{"compound": "monoclinic ZrO2", "space_group": "P21/c", "system": "-1.2% uniaxial strain along [100]", "method": "DFT (LDA)", "calculated smallest valence-to-conduction band gap at the same k-point [eV]": 3.556, "expt.": "unstrained ZrO2 (monoclinic, P21/c): smallest direct gap = 5.3 eV (electron energy loss spectroscopy)"}
{"compound": "Mo2SeTe3", "space_group": "P3m1, no. 156", "method": "HSE06@PBE", "calculated smallest valence-to-conduction band gap at the same k-point [eV]": 1.249}